{"formula": "bare amorphous HfO2", "case": "etch step *OH + *OH → *O + H2O(g) (H2O forming from OH and a neighbouring OH; once the site has reacted with 2 HF), 1.19 nm² cell", "xc": "transition-state theory on RPBE//r2SCAN+rVV10", "remark": "not checked against measurements; one patch of a glass that a learned potential made; the initial surface may have a lower form; the products lie above the transition state", "log10 of the rate constant for crossing the barrier (in s⁻¹) at 25 °C": -12.5, "log10 of the rate constant for crossing the barrier (in s⁻¹) at 250 °C": -1.4, "log10 of the rate constant for crossing the barrier (in s⁻¹) at 600 °C": 4.5}
{"formula": "bare W(110)", "case": "surface W atom (bonded to 10 W, and to N of the adsorbate; 0.1 Å above the adsorbate-free surface's top heavy atom; one of 2 alike) beside intact adsorbed NO, coverage 0.88 per nm²", "xc": "r2SCAN on r2SCAN+rVV10 geometries", "remark": "at best metastable, as a reacted form is lower", "W Bader charge (ground state) [e]": 0.36, "QTAIM charge of W in the presence of the core hole, including the hole's charge [e]": -0.21, "initial-state ΔBE(W 4f7/2) range across like atoms (max − min) [eV]": 0.07}
{"formula": "Ti5Si4", "sg": "P4_12_12", "xc": "optB88-vdW//rev-vdW-DF2", "ΔEf [eV per atom]": -0.7, "experiment": "formation enthalpy -683 kJ/mol (mass spectrometry)"}
{"formula": "the gas-phase reaction AgCp + H2O → Ag(OH) + CpH", "xc": "CCSD(T)//PBE0-D3(BJ)", "remark": "not checked against measurements", "reaction enthalpy at 298 K [kJ mol⁻¹]": 69.4}
{"formula": "CH2C(C)CH2* → CH2C(C)CH* + H* on Ru(10-11)", "xc": "harmonic transition-state theory on optB88-vdW//rev-vdW-DF2", "remark": "the same calculation in rev-vdW-DF2 missed its lab check on barriers", "log10 of the rate constant of the forward reaction in s⁻¹ at 200 °C": 7.2, "log10 of the rate constant of the forward reaction in s⁻¹ at 300 °C": 8.2, "log10 of the rate constant of the forward reaction in s⁻¹ at 400 °C": 8.9, "log10 kb (s⁻¹ per site, unit coverages) at 300 °C": 7.1}
{"formula": "non-polar Pbcn phase of HfO2 with 3.12% of the cations replaced by Sc and 3.12% by Nb", "case": "stress-free, one quasi-random Hf30ScNbO64 cell", "xc": "PBEsol", "remark": "not checked against measurements", "total energy relative to the ferroelectric orthorhombic phase (Pca21) [meV per formula unit]": 57.5}
{"formula": "MgO", "sg": "Fm-3m", "case": "Ag migration by the interstitial mechanism, path: the lowest for long-range travel, charge +1", "xc": "r2SCAN", "remark": "a rival form or path lies close; not checked against measurements", "ΔP_min, lowest principal value of the transition-state elastic dipole tensor less the orientational average of the ground-state one (P > 0 for expansion) [eV]": -18.1, "ΔP2 (ΔP1 ≤ ΔP2 ≤ ΔP3), principal values of the saddle-point elastic dipole minus the orientation-averaged ground-state dipole, positive = expansive [eV]": 6.8, "max. principal value of the migration dipole tensor, transition state minus orientational average of the ground state (> 0 for expansion) [eV]": 11.4}
{"formula": "rutile SnO2", "sg": "P42/mnm", "case": "Ag on Sn's site", "xc": "DD-RSH-CAM", "E_ZPL (electron capture, initial charge 0) [eV]": 2.29, "relaxation energy for electron capture in charge state 0 [eV]": 1.02, "mean phonon energy of the q → q − 1 electron-capture transition with q = 0 [meV]": 76, "S (Huang–Rhys, lower bound) for e⁻ capture at q = 0": 13.4, "classical barrier for nonradiative electron capture in the 0 charge state [eV]": 0.40, "emission peak energy for radiative electron capture in charge state 0 [eV]": 1.27}
{"formula": "gas-phase DEA reaction HOBr + e⁻ → BrO + H⁻", "xc": "CCSD(T)//ωB97X-D3(BJ)", "remark": "not checked against measurements", "thermochemical onset at 0 K [eV]": 3.41}
{"formula": "interstitial H in a stack of amorphous HfO2 between TiN(001) electrodes", "case": "1.6 Å from the electrode's outer plane at interface 1, 8.6×10¹³ per cm²", "xc": "PBEsol", "remark": "one site in one model", "number of electrons the electrode gains from the defect, from Bader analysis": -0.35, "Bader charge on H [e]": -0.54}
{"formula": "a-InGaZnO4 at a low density of 5.24 g/cm³", "case": "Zn atom (bonded to 3 O; to 4 O without the defect; 3.02 Å from the defect) at an O vacancy (charge 0; the missing O was bonded to 1 In, 1 Ga and 1 Zn; nearest metals Ga at 1.5 Å, In at 1.9 Å, Zn at 3.0 Å, Zn at 3.4 Å and Zn at 3.7 Å)", "xc": "r2SCAN", "remark": "not checked against measurements; a learned potential made the glass; with the core hole its sign may differ", "initial-state Zn 1s core-level shift (CLS) from the mean Zn binding energy in the defect-free film [eV]": 0.99, "change in the atom's initial-state Zn 1s binding energy on introducing the defect [eV]": 1.01}
{"formula": "gaseous RuF3(OH)", "case": "name: trifluoro(hydroxo)ruthenium", "xc": "ωB97M-V//ωB97X-D3(BJ)", "remark": "not checked against measurements; a ground state's spin is unsure; spin-contaminated", "vertical IP [eV]": 11.86}
{"formula": "intermediate in the gas-phase exchange of ligands between Rh(CH2CHCH2)3 and AlCl3 to give Rh(CH2CHCH2)2Cl and Al(CH2CHCH2)Cl2", "case": "singlet, with both the old and the new bonds", "xc": "ωB97X-D3(BJ)", "Al–C separation for the bond created by the reaction [Å]": 1.98, "Mayer bond order (MBO) of the Al–C bond created during the reaction": 0.95}
{"formula": "hydroxylated α-Al2O3(0001) (15.3 bridging OH/nm²)", "case": "Si atom (bonded to 2 H and 2 Cl, and to O of the surface) of intact adsorbed SiH2Cl2, coverage 0.73 per nm²", "xc": "HSE06 ΔSCF on r2SCAN+rVV10 geometries", "remark": "its lab check passed, but had no case like this; a bond of the surface opens", "Si 2p3/2 XPS binding energy referred to the vacuum level of the surface before adsorption and calibrated to a single measured peak [eV]": 106.41}
{"formula": "bare (100) face of TiN", "case": "surface Ti atom (bonded to 5 N and H; 0.1 Å below the adsorbate-free surface's top heavy atom) beside intact adsorbed Ta(NMe2)5, coverage 0.86 per nm²", "xc": "RPBE ΔSCF on r2SCAN+rVV10 geometries", "remark": "its lab check passed, but had no case like this; its calibration, in a metal, may not carry over", "binding energy Eb of the titanium 2p3/2 level with respect to the Fermi energy after calibration to one experimental line [eV]": 454.74}
{"formula": "diamond cubic Si", "case": "Mn on a lattice site (Mn_Si), in its lowest form at each charge", "xc": "r2SCAN", "isotropic elastic dipole in charge state -2 with the Fermi level at the VBM (positive for lattice expansion) [eV]": 2.8}